Computed values

RbNaMgO2 (C2/c) by HSE06 -> calculated band gap 4.3 eV
Rb2SrCu3F12 (C2/m) by HSE06 -> calculated band gap 0.0 eV
PbZrO4 (I41/a) by HSE06 -> calculated band gap 3.0 eV
NaLaSeS (R3m) by r²SCAN+rVV10 -> calculated band gap 2.6 eV
NbOCl2 (C2) by HSE06 -> calculated band gap 1.9 eV
Al2Si4O10(O2) (P-1) by HSE06 -> calculated band gap 5.7 eV
Gd2ZnTiO6 (P21/c) by HSE06 -> calculated band gap 4.8 eV [experimental value: band gap = 3.8 eV (powder, diffuse reflectance)]
Pb2CuNpO6 (C2/m) by HSE06 -> calculated band gap 2.9 eV
KMgZnBr5 (C2/c) by HSE06 -> calculated band gap 4.8 eV
Ca2Pt3Ge (R-3m) by HSE06 -> calculated band gap 0.0 eV
Sr2CuAuAs2 (P-6m2) by r2SCAN -> calculated band gap 0.0 eV
Fr2KSbI6 (Fm-3m) by HSE06 -> calculated band gap 3.0 eV
CaMn3O(PO4)3 (P21/m) by HSE06 -> calculated band gap 2.3 eV
CrTi2S6 (C2/m) by HSE06 -> calculated band gap 0.0 eV
CaH4P2O8 (P-1) by HSE06 -> calculated band gap 7.7 eV
Co3(C2O4)(SeO3)2 (C2/m) by HSE06 -> calculated band gap 3.6 eV